formula; symmetry; system; functional; remark; atomic volume [Å^3/atom]; observed
D022 VNi₃; -; +0.8% uniaxial strain along [001]; CHGNet 0.3.0 (machine-learned potential); -; 11.2; unstrained VNi3 (I4/mmm): volume 11.31 Å³/atom (diffraction)
SrBaNBr; R3̄m; -; DFT (PBEsol); -; 25.9; -
Ag₃BiTe₄; C2/m; -; HISS; -; 28.0; -
TaNbRh₂Pt₂Zn₂; C222; -; SevenNet-l3i5 (machine-learned potential); -; 15.4; -
In₂Ga₄AlAsSb₆; Cm; -; PET-MAD-S 1.6 (machine-learned potential); -; 29.6; -
rutile VO2; P42/mnm; -; MACE-MPA-0 (machine-learned potential); -; 10.3; volume 9.77 Å³/atom (diffraction)
Ti₂ReB₂; P4/mbm; -; r2SCAN meta-GGA; -; 11.1; volume 11.09 Å³/atom (diffraction)
CdZn2Se2Te; P3m1; -; rMS-RPBEl; -; 27.2; -
InAlGa2As4; I-4; -; vdW-DF3-opt2; -; 24.5; -
tantalum diantimonide; I4/mmm; -; optB88-vdW; doubtful: it relaxed to a cell whose proportions differ from the given one's by over 8%; 23.7; -
Ca₂Mg₂PAsI₂; P2/m; -; HISS+SOC; -; 28.1; -
InGaAlSb₃; Cc; -; DFT (PBEsol); -; 30.6; -
L12 Pt3Sn; Pm-3m; -; HISS+SOC; -; 16.0; volume 16.00 Å³/atom (diffraction)
Mg₄ZnCd₃Hg₄; P4̄3m; -; r2SCAN+SOC; -; 23.2; -
BaZnGe; P63/mmc; +2.4% biaxial strain in the (0001) plane; DFT-LDA; -; 26.5; unstrained BaZnGe (P63/mmc): volume 27.68 Å³/atom (diffraction)
ThCr2Si2-type SrCo2Si2; I4/mmm; -1% biaxial strain in the (001) plane; HSE06 hybrid DFT; -; 16.2; -